Simulation summary

Compound; Symmetry; System; Functional; Volume [Å³ per atom]; experimental value
RuCuGa₂; P4/mmm; external pressure of 6 GPa; PET-OMat-S (machine-learned potential); 13.3; -
Lu₂Ni₂In; P4/mbm; -; r2SCAN; 18.6; -
Hg2STe; Pmmn; -; PET-MAD-S 1.6 (machine-learned potential); 24.9; -
TaNb3Se8; P2/m; -; PBE+D3(BJ); 21.3; -
ScNbO₄; P4̄m2; -; MACE-MPA-0 (machine-learned potential); 10.9; -
ScGaO3; C2/m; +1.2% biaxial strain in the (010) plane; PET-OMat-S (machine-learned potential); 12.4; -
B4 MgS; -; -; PBEsol; 22.5; MgS (Fm-3m): volume = 17.61 Å³/atom (diffraction)
Ge₂HfTiO₆; Fm3̄m; -; PBE; 12.7; -
TiCo2Be; Fm-3m; -; LDA; 10.2; -
w-BN; P6₃mc; under uniaxial strain of +3% in the [112̄0] direction; PBEsol; 6.0; unstrained BN (F-43m): volume = 5.91 Å³/atom (diffraction)
LiFePO₄; Fdd2; -; PET-OMat-S (machine-learned potential); 10.8; LiFePO4 (Pnma): volume = 10.41 Å³/atom (293 K, diffraction)
TaSbO5; Pmc21; -; PBEsol; 13.7; -
HfZr2GeO8; P-4m2; -; MACE-MPA-0 (machine-learned potential); 11.4; -
TiSiO₄; P6̄m2; -; PBE; 20.9; -
ScTaNb₂Mn₂; Imm2; -; SevenNet-0 (machine-learned potential); 16.7; -
Sr₂ScNbO₆; P4/mmm; -; PBE; 13.7; -
VTi3Si4; Pmmm; -; r2SCAN; 14.0; -
KLaTe2; R-3m; -2% uniaxial strain along [1-100]; PBEsol; 37.2; unstrained KLaTe2 (R-3m): volume = 38.36 Å³/atom (diffraction)
TiNbN₂; P4/mmm; -; SCAN; 10.1; -
W2Mo2GeSi7; P4mm; +2.4% biaxial strain in the (001) plane; PBE; 14.4; -
Cr₃Ga; Pm3̄n; -; PBE; 12.1; volume = 12.58 Å³/atom (diffraction)
Sc3Al2N5; I4/mmm; -; PBE; 10.4; -
HfPtSe₂Te₂; P2/m; external pressure of 3 GPa; MACE-MPA-0 (machine-learned potential); 24.7; -
Cs2Pb2Br3I3; Cmmm; -; SevenNet-0 (machine-learned potential); 48.0; -
InAlPAs; Pmm2; external pressure of 2 GPa; PET-OMAD-S (machine-learned potential); 23.4; -
ordered RuGe₀.₇₅Si₀.₂₅; R3; -; PET-MAD-S 1.6+D3(BJ) (machine-learned potential); 13.8; -
SrSnPb₂; P4/mmm; external pressure of 1.5 GPa; r2SCAN; 29.4; -
Cu₁₂As₄S₁₃ tennantite; -; -; PBEsol; 17.5; volume = 18.24 Å³/atom (diffraction)
Cu7Ni; Fm-3m; -1.6% biaxial strain in the (001) plane; GFN1-xTB (tight binding); 13.5; -
ScAl₃O₆; R3; under uniaxial strain of +2.4% in the [0001] direction; rigid-ion Morse (force field); 9.3; -
B₅N₂As₃; Imm2; external pressure of 12 GPa; GFN1-xTB (tight binding); 9.5; -
HfPtS₄; P2/m; +0.8% equibiaxial strain in (001); PBE+D3(BJ); 20.1; -